Simulation summary

Experimentally, BeI2 (phase not stated) has a formation enthalpy of -188.7 kJ/mol (298 K). Within DFT (r2SCAN), beta-beryllium iodide is found to have a formation energy of -0.67 eV per atom. Within evGW0, KAg₂SbS₃ (P1̄, No. 2) (using the r²SCAN-relaxed structure) is found to have a theoretical band gap of 2.98 eV. Within r²SCAN, harmonic, perovskite KCuF3 (I4/mcm) (remark: with Born charges and ε∞ in PBEsol+U) is found to have a highest phonon at Γ with LO-TO splitting of 558 cm⁻¹. spinel-type potassium tetracyanozincate was studied in revPBE+D3, where its bulk modulus equals 15 GPa. Within HSEsol, CdCl2-type CoCl2 (R-3m) is found to have a static dielectric constant of 5.0. Within r²SCAN+D4, Ti5Si3 (P63/mcm) is found to have a magnetic moment of 0.00 μB per atom. When GeTe (Fm-3m) is measured, the volume is 27.27 Å³/atom (diffraction). Within revTPSS, alpha-germanium telluride is found to have a volume of 26.8 Å³ per atom. Measurements on GdMnO3 (Pnma) find a band gap of 1.2 eV (UV-visible absorption). Within B3LYP, gadolinium manganite (GdMnO₃) (Pnma, No. 62) is found to have a theoretical band gap of 2.57 eV. Experiment gives NbB (Cmcm) a = 3.296, b = 8.722, c = 3.165 Å (polycrystal, 295 K, powder X-ray diffraction, on the paper's own axes). Within DFT (r2SCAN), CrB-type niobium monoboride is found to have a lattice constant a of 3.300 Å and a lattice constant c of 3.167 Å. Within RPBE, Cs₃Nb₂AsSe₁₁ (Cc, No. 9) is found to have a formation energy of -0.74 eV per atom. Measurements on Nb (Im-3m) find a bulk modulus of 170.2 GPa (300 K). Within rVV10, body-centered cubic niobium is found to have a bulk modulus of 171 GPa. Experiment gives Be (P63/mmc) a C33 of 349 GPa (hcp, 298 K), a C44 of 162.5 GPa (hcp, single crystal, 298 K) and a C66 of 132.8 GPa (hexagonal, single crystal, 298 K). beryllium (Be) (P6₃/mmc, No. 194) was studied in OFR2, where its elastic constant C33 equals 385 GPa, its elastic constant C44 equals 167 GPa and its elastic constant C66 equals 144 GPa. As measured, Ag2WO4 (phase not stated) has a formation enthalpy of -965.71 kJ/mol. spinel silver tungstate was studied in HSEsol, where its formation energy equals -1.25 eV per atom. Experimentally, HgTe (F-43m) has a bulk modulus of 42.3 GPa (zincblende). Within BEEF-vdW, zinc-blende mercury telluride is found to have a bulk modulus of 29 GPa. In experiments on ZrS3 (P21/m), the highest zone-centre phonon is 525 cm⁻¹ (Raman). Within SCAN, zirconium trisulfide (ZrS₃) (P2₁/m, No. 11) (remark: without LO-TO splitting) is found to have a highest zone-center phonon of 532 cm⁻¹. Ti₂Ag (I4/mmm, No. 139) was studied in RPBE, where its volume equals 17.9 Å³ per atom.